Computed values

compound	symmetry	case	experimental value	theory	result
AgGaSe$_{2}$	P$\bar{4}$m2	uniaxially strained by +0.8% along [110]	unstrained AgGaSe2 (I-42d): volume = 24.26 Å³/atom (diffraction)	r2SCAN meta-GGA	mean atomic volume 25 A^3/atom
CsLiS	P4/nmm	-	-	DFT (PBEsol)	total (electronic + ionic) dielectric constant 9